DFT results

We ran r²SCAN+rVV10 on a neutral missing N atom (v_{N}) in antiperovskite La3AlN in Pm-3m (N-rich) and found that its unrelaxed formation energy E_f is 4.36 eV.

When F vacancy in RbNa2TmF6 in R3 (site 9b at 0.01 0.34 0.13) is calculated with DD-RSH-CAM (remark: 4f levels left out), the donor level (+1/0) above E_v is 10.53 eV, the donor level (+1/0) below E_c is 2.62 eV, the acceptor level (0/-1) above E_v is 11.40 eV and the acceptor level (0/-1) below E_c is 1.75 eV.

When the (100) surface of Ba2ZrTiO6 in Fm-3m (ending in Ba2O2 over ZrTiO4, from the bulk band edges) is calculated with r2SCAN, the electron affinity χ is 0.70 eV.

When a configurationally random alloy of NixCu1−xWO4 (x = 0.125) in P2/c is calculated with r²SCAN+U (remark: The cell didn't keep the structure that is given, since it was strained by 6%, so its values are those of a distorted form), the mean bond length d_av(Ni–O) is 2.09 Å and the mean bond length d_av(Cu–O) is 2.10 Å.

We ran r²SCAN+rVV10 with HSE06 band edges on Fe incorporated on the Zn sublattice (Fe_{Zn}) in Hg2ZnTe3 in Cc (in the growth that favours it most) and found that its formation energy (charge +1, Fermi level at VBM) is 0.09 eV, its formation energy (charge 0, Fermi level at VBM) is 0.35 eV and its formation energy (charge -1, Fermi level at VBM) is 1.38 eV.

We ran r²SCAN with HSE06 band edges on an interstitial H atom (H_{i}) in orthorhombic perovskite PrInO3 (in the growth that favours it most) and found that its formation energy (charge +1, Fermi level at VBM) is -1.56 eV and its formation energy (charge -1, Fermi level at VBM) is 6.14 eV.

When an isolated Zr impurity in AlB2-type YSi2 is calculated with r2SCAN (remark: it replaces Y; with a chemical potential of -1.93 eV for the replaced atom), the ΔH_sol (elemental solute reference) is -0.99 eV.

We ran r²SCAN+rVV10 on a (001)-oriented ordered ZrSe0.5S1.5 surface in Pmn2_1 (top layer Se, then S, from the bulk band edges) and found that its valence band maximum below the vacuum level is 6.51 eV. Experiment gives ZrSe0.5S1.5 (alloy, P-3m1) an ionisation energy of 6.74 eV ((001) face, photoemission threshold).

When an interstitial F atom (F_{i}) in rutile TiO2 (in the growth that favours it most) is calculated with r²SCAN with HSE06 band edges, the formation energy with the Fermi level at midgap is 3.00 eV.

When N incorporated on the S sublattice (N_{S}) in Sr2Bi2O2S3 in C2/m (site 4i at 0.37 0 0.29) is calculated with r²SCAN with HSE06 band edges, the emission FWHM at 300 K for electron capture in charge state 0 is 0.46 eV.

When a (031)-oriented Sc3Si5 surface in Fdd2 (top layer Si, then 2 Si) is calculated with r2SCAN, the work function Φ is 4.25 eV.

We ran r2SCAN on the Ni–Tm exchange defect in Tm2Ni12P7 in P-6 (charge: 0) and found that its site-exchange energy for two neighboring atoms is 2.77 eV.

We ran DD-RSH-CAM on N incorporated on the C sublattice (N_{C}) in antifluorite Be2C and found that its donor level (+1/0) above E_v is 2.05 eV and its donor level (+1/0) below E_c is 0.02 eV.

We ran HSE06 on a missing F atom (v_{F}) in SrZnPF in P4/nmm and found that its donor level (+1/0) above E_v is 1.70 eV and its donor level (+1/0) below E_c is 0.02 eV.

When interstitial H in Mg3ZnO4 in Pm-3m (in the growth that favours it most) is calculated with r²SCAN with HSE06 band edges, the formation energy (charge +1, Fermi level at VBM) is 0.08 eV and the formation energy (charge -1, Fermi level at VBM) is 7.49 eV.

We ran r2SCAN on a (116)-oriented La2IrGa10 surface in I4/mmm (top layer Ga, then 3 Ga) and found that its work function Φ is 4.15 eV.